{"compound": "Sb3GaSe3STe2", "space_group": "Cm", "method": "PET-OMAD-S+D3(BJ) (machine-learned potential)", "bulk modulus K [GPa]": 22}
{"compound": "Sn2GePb5", "space_group": "Cmm2, #35", "method": "HSE06 hybrid DFT", "average volume per atom [Å3/atom]": 37.4}
{"compound": "Pb4Hg2Se5Te", "space_group": "P-3m1, #164", "method": "MACE-MPA-0 (machine-learned potential)", "ΔHf [eV atom⁻¹]": -0.39}
{"compound": "Sr4Sc4In3Ga", "space_group": "I4mm, #107", "system": "-2% uniaxial deformation along [110]", "method": "PET-OMat-S (machine-learned potential)", "remark": "without LO-TO splitting", "highest-frequency Γ mode without LO–TO splitting [1/cm]": 216}
{"compound": "Cs2TeO4", "space_group": "I-42m", "system": "on the lattice of Rb2TeO4", "method": "HSE06 hybrid DFT", "theoretical band-gap energy [eV]": 4.96}
{"compound": "rutile hafnium(IV) oxide", "system": "external pressure of 2.5 GPa", "method": "DFT (PBEsol)", "remark": "without LO-TO splitting", "highest-frequency Γ mode without LO–TO splitting [1/cm]": 801, "measured": "HfO2 (P21/c) at ambient pressure: highest zone-centre phonon = 773 cm⁻¹ (Raman scattering)"}
{"compound": "bcc elemental lithium", "system": "+1.2% uniaxial deformation along [001]", "method": "WC", "ρλ figure of merit for basal-plane transport [10⁻¹⁶ Ω m²]": 9.641, "(ρλ)_c [10⁻¹⁶ Ω m²]": 9.643}
{"compound": "Ba2CaScSb2", "space_group": "P-4m2, #115", "method": "HSE06 hybrid DFT", "elastic constant C33 [GPa]": 27.50, "elastic constant C44 [GPa]": 5.24, "isotropic Poisson ratio (VRH)": 0.280}
{"compound": "MgHfIrRh", "space_group": "F-43m, #216", "method": "SevenNet-l3i5 (machine-learned potential)", "Voigt–Reuss–Hill shear modulus [GPa]": 42.97, "E_Hill [GPa]": 119.0, "elastic constant C11 [GPa]": 199.3, "elastic constant C12 [GPa]": 158.1, "elastic constant C44 [GPa]": 69.95, "isotropic Poisson ratio (VRH)": 0.385}
{"compound": "Ti3MoSi2", "space_group": "Fmm2, #42", "method": "HSE06 hybrid DFT", "theoretical band-gap energy [eV]": 0.00}
{"compound": "RbLiZnS2", "space_group": "C2/c", "system": "+3% biaxial strain in the (100) plane", "method": "DFT (PBEsol)", "remark": "without LO-TO splitting", "highest-frequency Γ mode without LO–TO splitting [1/cm]": 366}
{"compound": "BeCd3Te3S", "space_group": "Cm, #8", "method": "r2SCAN+D3(BJ)-ATM", "one-third of the trace of the high-frequency dielectric tensor": 7.111, "static refractive index n(0) averaged over directions": 2.667}
{"compound": "NbTiAl", "space_group": "Imma, #74", "system": "in the NbVAl lattice", "method": "r2SCAN+rVV10", "theoretical band-gap energy [eV]": 0.00}
{"compound": "Rb2SrCd2S4", "space_group": "C2/m", "system": "+2% biaxial strain in the (001) plane", "method": "DFT (PBEsol)", "static k value": 11.5}
{"compound": "Nb3Fe", "space_group": "Fm-3m, #225", "system": "in the Nb3Ru lattice", "method": "r2SCAN meta-GGA", "total magnetic moment per atom [μ_B/atom]": 0.35}
{"compound": "Sc2RuZn2", "space_group": "I4/mmm, #139", "method": "HSE06 hybrid DFT", "remark": "without LO-TO splitting", "highest-frequency Γ mode without LO–TO splitting [1/cm]": 319}
{"compound": "Li2SiSSe2", "space_group": "Cmc21", "method": "DFT (PBEsol)", "average volume per atom [Å3/atom]": 21.4}
{"compound": "La2PtS", "space_group": "R-3m, #166", "method": "DFT (PBEsol)", "bulk modulus K [GPa]": 75}
{"compound": "CoNiCu", "space_group": "P4mm", "method": "AM05", "mean density of states in a window of roughly ±0.2 eV centred on EF [states/eV per atom]": 1.135, "spin polarization near the Fermi level [%]": -66.24, "maximum local spin moment [μB]": 1.671}
{"compound": "M-type LuTaO4", "space_group": "C2/c", "system": "-1.5% uniaxial strain along [001]", "method": "r2SCAN+rVV10", "energy difference ΔE with respect to the unstrained lattice [meV atom⁻¹]": 2.521, "stress along the uniaxial loading direction (positive for tension) [GPa]": -4.574}
{"compound": "Al4PNSb2", "space_group": "P-4m2, #115", "method": "DFT (PBEsol)", "lowest q = 0 optical phonon frequency ν_opt (minus sign if imaginary) [1/cm]": 48.35}
{"compound": "ZnBiBr", "space_group": "Cmcm", "method": "HSE06+D3(BJ)", "remark": "without LO-TO splitting", "highest-frequency Γ mode without LO–TO splitting [1/cm]": 201}
{"compound": "InAl4N5", "space_group": "Imm2, #44", "method": "PET-OMAD-S (machine-learned potential)", "ΔHf [eV atom⁻¹]": -1.15}
{"compound": "cubic cesium cadmium trichloride", "space_group": "Pm-3m, #221", "system": "+3% (001) biaxial strain", "method": "r2SCAN meta-GGA", "lowest q = 0 optical phonon frequency ν_opt (minus sign if imaginary) [1/cm]": 45.97}
{"compound": "Ag2TaAsO6", "space_group": "P-1, #2", "method": "DFT (PBEsol)", "static k value": 14.1}
{"compound": "InGa3PSb3", "space_group": "Pmm2, #25", "system": "in the InAl3PSb3 lattice", "method": "DFT (PBEsol)", "remark": "without LO-TO splitting", "highest-frequency Γ mode without LO–TO splitting [1/cm]": 296}
{"compound": "La2AgAuIn2Ga4", "space_group": "C2, #5", "method": "PET-OMat-S (machine-learned potential)", "average volume per atom [Å3/atom]": 22.7}
{"compound": "K2CsNbO4", "space_group": "I-4, #82", "method": "DFT-LDA", "remark": "doubtful: it includes the strain energy of another functional's geometry", "ΔHf [eV atom⁻¹]": -2.42}
{"compound": "ScHfZr2", "space_group": "Cmmm", "method": "BLYP", "mean density of states in a window of roughly ±0.2 eV centred on EF [states/eV per atom]": 1.413, "average vF [10⁵ m/s]": 3.817}
{"compound": "CdHg4S3Te2", "space_group": "Cm, #8", "method": "SevenNet-l3i5 (machine-learned potential)", "Debye temperature (elastic) [K]": 142.9}
{"compound": "K2SbO3F", "space_group": "I4mm, #107", "method": "r2SCAN meta-GGA", "electron effective mass m* [m0]": 0.46}
{"compound": "AgInI4", "space_group": "I-4", "system": "at 3 GPa", "method": "HISS+SOC", "theoretical lowest direct band-gap energy E_dir [eV]": 2.659}